Computed values

| formula | symmetry | case | method | remark | result | experimental value |
|---|---|---|---|---|---|---|
| NaBiTe2 | Fdd2 | - | DFT (PBE) | doubtful: it includes the strain energy of another functional's geometry | formation energy -0.50 eV/atom | - |
| Ga2AlP3 | I-4m2 | - | SevenNet-l3i5 (machine-learned potential) | - | shear modulus (Hill average) 40.06 GPa; Young's modulus (Hill average) 102.6 GPa; elastic constant C11 139.9 GPa; elastic constant C12 33.14 GPa; elastic constant C13 60.79 GPa; elastic constant C33 113.2 GPa | - |
| ilmenite LiNbO3 | - | -2.4% equibiaxial strain in (0001) | HSE06@PBE | - | calculated smallest direct gap 5.896 eV | unstrained LiNbO3 (R3c): smallest direct gap 4.12 eV (optical absorption) |
| Cs | Fm-3m | - | WC | - | density of states within about 0.2 eV of the Fermi level 1.246 states/eV per atom; mean Fermi velocity 5.407 10⁵ m/s | - |
| ordered Ba0.25Sr0.75F2 | R-3m, #166 | - | WC | - | electron effective mass 0.50 m_e | - |
| GeSi5 | Pm | - | DFT (PBEsol) | - | calculated smallest direct gap 0.533 eV | - |
| alpha-NaS | P-62m, #189 | - | HSE06@PBE | - | calculated smallest direct gap 2.780 eV | - |
| VMoN2 | P-3m1, #164 | (0001) plane strained biaxially by +3%, remaining dimensions unchanged | DFT (PBEsol) | without LO-TO splitting | highest zone-center phonon 585 cm-1 | - |